{"compound": "Zn3MgS2Se2", "space_group": "P3m1", "method": "HISS", "calculated max. energy gap near EF [eV]": 2.968, "calculated energy gap between occupied and unoccupied states [eV]": 2.968}
{"compound": "AlMnSi", "space_group": "Pnma", "system": "indium substitutional on aluminum (InAl), 1 in every 8 substituted", "method": "HSE", "remark": "doubtful: the k-points may have missed a band edge, or a crossing of bands", "calculated max. energy gap near EF [eV]": 1.900, "calculated energy gap between occupied and unoccupied states [eV]": 1.900}
{"compound": "BiScCa2O6", "space_group": "P21/c", "system": "arsenic substitutional on bismuth (AsBi), 1 in every 4 substituted", "method": "OFR2", "calculated max. energy gap near EF [eV]": 2.143, "calculated energy gap between occupied and unoccupied states [eV]": 2.143}
{"compound": "wurtzite beryllium oxide", "space_group": "P63mc", "system": "cobalt substitutional on beryllium (CoBe), 1 in every 36 substituted", "method": "HSE", "remark": "doubtful", "calculated max. energy gap near EF [eV]": 5.424, "measured": "undoped BeO (wurtzite, P63mc): band gap = 10.6 eV"}
{"compound": "CsHIF7", "space_group": "P-1", "method": "DD-r²SCANH", "calculated max. energy gap near EF [eV]": 9.752, "calculated energy gap between occupied and unoccupied states [eV]": 9.752}
{"compound": "GeSe2", "space_group": "I-42d", "system": "Bi substituting for Ge, 1 in 16", "method": "GGA-PBEsol", "remark": "doubtful: the moment doesn't fit the electron count, so bands are partly filled on this k-mesh", "calculated max. energy gap near EF [eV]": 0.837, "calculated energy gap between occupied and unoccupied states [eV]": 0.000, "measured": "undoped GeSe2 (amorphous): optical gap = 2.2 eV (optical absorption)"}
{"compound": "HfGeO4", "space_group": "I41/a", "system": "Au substituting for Ge, 1 in 4", "method": "RS-DDH", "calculated max. energy gap near EF [eV]": 2.716, "calculated energy gap between occupied and unoccupied states [eV]": 2.716, "net spin magnetisation per cell [μB]": 1, "largest atomic spin magnetic moment [μB]": 0.380}
{"compound": "ZnCu2GeTe4", "space_group": "I-4", "system": "calcium substitutional on zinc (CaZn), 1 in every 4 substituted", "method": "r²SCAN", "calculated max. energy gap near EF [eV]": 0.330, "calculated energy gap between occupied and unoccupied states [eV]": 0.155}
{"compound": "W6PCl17", "space_group": "Imm2", "method": "HISS", "remark": "doubtful: a missing or small moment may come from starting with too little spin, or none", "calculated max. energy gap near EF [eV]": 0.460, "calculated energy gap between occupied and unoccupied states [eV]": 0.426}
{"compound": "Zr3GeO8", "space_group": "I-42m", "system": "Sn substituting for Zr (8-fold site), 1 in 6", "method": "DD-PBE0", "calculated max. energy gap near EF [eV]": 5.000, "calculated energy gap between occupied and unoccupied states [eV]": 5.000}
{"compound": "Bi2LuO4At", "space_group": "P4/mmm", "system": "tin substitutional on bismuth (SnBi), 1 in every 8 substituted", "method": "HSE", "calculated max. energy gap near EF [eV]": 0.994, "calculated energy gap between occupied and unoccupied states [eV]": 0.000}
{"compound": "ramsdellite titanium dioxide", "method": "AK13", "calculated max. energy gap near EF [eV]": 2.925, "calculated energy gap between occupied and unoccupied states [eV]": 2.925, "measured": "TiO2 (phase not stated): band gap = 3.2 eV (bulk)"}
{"compound": "Ag2CO3 (silver carbonate)", "space_group": "P21/m", "system": "ruthenium substitutional on silver (RuAg), 1 in every 12 substituted", "method": "SCAN+rVV10", "remark": "doubtful", "calculated max. energy gap near EF [eV]": 0.255, "measured": "Ag2CO3 (P21/m): optical gap = 2.36 eV (from a Tauc plot for an indirect gap, at an unstated temperature, by diffuse reflectance, on a powder)"}
{"compound": "Ti2GeO6", "space_group": "P42/mnm", "system": "hafnium substitutional on titanium (HfTi), 1 in every 8 substituted", "method": "HSEsol", "calculated max. energy gap near EF [eV]": 3.072, "calculated energy gap between occupied and unoccupied states [eV]": 3.072}
{"compound": "Ga4In2P5Sb", "space_group": "Cm", "system": "lead substitutional on gallium (PbGa) (site 4 of 4), 1 in every 12 substituted", "method": "HSE", "calculated max. energy gap near EF [eV]": 0.497, "calculated energy gap between occupied and unoccupied states [eV]": 0.000}
{"compound": "molybdenum trioxide-II", "space_group": "P21/m", "system": "gallium substitutional on molybdenum (GaMo), 1 in every 8 substituted", "method": "r²SCAN", "calculated max. energy gap near EF [eV]": 1.700, "calculated energy gap between occupied and unoccupied states [eV]": 1.700, "measured": "undoped MoO3 (α, orthorhombic, Pnma): optical gap = 3.1 eV (powder, 298 K, approximate, UV-Vis diffuse reflectance)"}
{"compound": "SnPb7Se3Te5", "space_group": "P1", "method": "HSE", "calculated max. energy gap near EF [eV]": 0.613, "calculated energy gap between occupied and unoccupied states [eV]": 0.613}
{"compound": "Si2N2O (disilicon dinitride oxide)", "space_group": "Cmc21", "system": "vanadium substitutional on silicon, 1 in every 16 substituted", "method": "HSE", "remark": "doubtful", "calculated max. energy gap near EF [eV]": 3.003}
{"compound": "β-iron disilicide", "system": "beryllium substitutional on silicon (BeSi) (site 2 of 2), 1 in every 16 substituted", "method": "BEEF-vdW", "remark": "doubtful: the moment doesn't fit the electron count, so bands are partly filled on this k-mesh", "calculated max. energy gap near EF [eV]": 0.436, "calculated energy gap between occupied and unoccupied states [eV]": 0.000, "measured": "FeSi2 (β, Cmce): band gap = 0.83 eV (single crystal, indirect, p-type, extrapolated to 0 K, exciton binding energy of 12.6 meV assumed, optical absorption)"}
{"compound": "SnB2TiO6", "space_group": "R-3", "system": "zirconium substitutional on titanium (ZrTi), 1 in every 4 substituted", "method": "HISS", "remark": "doubtful: the cells may differ in a second way, such as a distortion that only some of them made, so their differences needn't come from the stated change", "calculated max. energy gap near EF [eV]": 4.045, "calculated energy gap between occupied and unoccupied states [eV]": 4.045}
{"compound": "Ga2Ca2O5", "space_group": "Ima2", "system": "manganese substitutional on calcium (MnCa), 1 in every 8 substituted", "method": "r²SCAN", "calculated max. energy gap near EF [eV]": 2.023, "calculated energy gap between occupied and unoccupied states [eV]": 2.023}
{"compound": "beta-germanium nitride", "method": "HSE", "calculated max. energy gap near EF [eV]": 3.760, "calculated energy gap between occupied and unoccupied states [eV]": 3.760}
{"compound": "Cu2LiKBr4", "space_group": "I222", "system": "magnesium substitutional on lithium (MgLi), 1 in every 4 substituted", "method": "GGA-PBEsol", "calculated max. energy gap near EF [eV]": 1.493, "calculated energy gap between occupied and unoccupied states [eV]": 0.000}
{"compound": "smirnite (Bi2TeO5)", "system": "phosphorus substitutional on bismuth (PBi) (3-fold site), 1 in every 8 substituted", "method": "DFT-LDA", "calculated max. energy gap near EF [eV]": 1.392, "calculated energy gap between occupied and unoccupied states [eV]": 1.392, "measured": "undoped Bi2TeO5 (Aem2): band gap = 3.21 eV"}
{"compound": "Ga5In2Sb7", "space_group": "P1", "method": "HSE", "calculated max. energy gap near EF [eV]": 0.635, "calculated energy gap between occupied and unoccupied states [eV]": 0.635}
{"compound": "NbTa3K4O12", "space_group": "Im-3m", "system": "zirconium substitutional on tantalum (ZrTa), 1 in every 6 substituted", "method": "HISS", "calculated max. energy gap near EF [eV]": 3.845, "calculated energy gap between occupied and unoccupied states [eV]": 0.000, "largest atomic spin magnetic moment [μB]": 0.082}
{"compound": "WGa3In3O12", "space_group": "R3", "method": "DD-r²SCANH", "calculated max. energy gap near EF [eV]": 4.671, "calculated energy gap between occupied and unoccupied states [eV]": 4.671}
{"compound": "TaY3O7", "space_group": "Cmcm", "system": "strontium substitutional on yttrium (SrY) (8-fold site), 1 in every 12 substituted", "method": "r²SCAN", "remark": "doubtful: the cell's symmetry or starting geometry may have kept it from a lower structure", "calculated max. energy gap near EF [eV]": 4.075, "calculated energy gap between occupied and unoccupied states [eV]": 0.000}
{"compound": "ZnS (zinc sulfide)", "space_group": "P3m1", "method": "PBE0", "calculated max. energy gap near EF [eV]": 4.018, "calculated energy gap between occupied and unoccupied states [eV]": 4.018, "measured": "ZnS (zinc blende, F-43m): band gap = 3.7 eV"}
{"compound": "Cd3MgTe4", "space_group": "I-42m", "system": "zinc substitutional on cadmium (ZnCd) (site 1 of 2), 1 in every 12 substituted", "method": "HSE", "calculated max. energy gap near EF [eV]": 1.979, "calculated energy gap between occupied and unoccupied states [eV]": 1.979}
{"compound": "sulvanite-type NbCu3Te4", "system": "zirconium substitutional on niobium (ZrNb), 1 in every 4 substituted", "method": "HSE", "calculated max. energy gap near EF [eV]": 1.536, "calculated energy gap between occupied and unoccupied states [eV]": 0.000}
{"compound": "BaHOBr", "space_group": "Pnma", "system": "iodine substitutional on bromine (IBr), 1 in every 8 substituted", "method": "PBEsol+D3", "calculated max. energy gap near EF [eV]": 4.157, "calculated energy gap between occupied and unoccupied states [eV]": 4.157}